Simulation summary

compound, space group, method, cell volume per atom [Å3/atom], experiment
wurtz-kesterite Li2ZnSnSe4, -, r2SCAN+rVV10, 24.4, "volume = 24.45 Å³/atom (296 K, diffraction)"
PrAlO3, R-3c, DFT-r2SCAN, 10.7, volume = 10.78 Å³/atom (diffraction)
Li11Sr2N5, Cmmm, DFT-r2SCAN, 13.3, -
cubic Laves phase LuCo2, -, DFT-r2SCAN, 14.6, volume = 15.06 Å³/atom (diffraction)